Calculated properties

Compound, Symmetry, Method, Atomic volume [Å^3/atom], experiment
HfSe2Te, "P21/m, #11", r2SCAN+rVV10, 25.3, -
InBi (indium bismuthide), "P4/nmm, #129", r2SCAN+rVV10, 30.5, volume = 29.88 Å³/atom (diffraction)
CdCl6Cs2Hg, "Fm-3m, #225", r2SCAN+rVV10, 29.0, -
HfI2Cl, Amm2, HSE06, 44.2, -
BF10PPb, "P1, #1", r2SCAN+rVV10, 12.2, -
B7H3O9, "R3, #146", PBE, 27.0, -
BaCdGe, "P63/mmc, #194", PBE, 31.2, volume = 29.99 Å³/atom (diffraction)
Cl4H4NP, "P-1, #2", r2SCAN+D4, 16.9, -
BiVO4 (bismuth vanadate), "Cmcm, #63", PBE, 12.2, BiVO4 (Pbcn): volume = 13.51 Å³/atom (diffraction)
BeMg5N4, "Pm, #6", r2SCAN, 11.4, -
Ge3Pt3Si2Y2, "C2, #5", r2SCAN, 17.9, -
K2PtBr4, P4/mmm, r2SCAN, 34.0, -